Calculated properties

Q: What does LDA give for In4AlP5 (space group R3m, rhombohedral)?
A: The calculated band gap is 0.85 eV.
In the lab, Al0.2In0.8P (P63mc) shows a band gap of 1.8 eV (nanostructure, 300 K, broad cathodoluminescence peak assigned to the shell).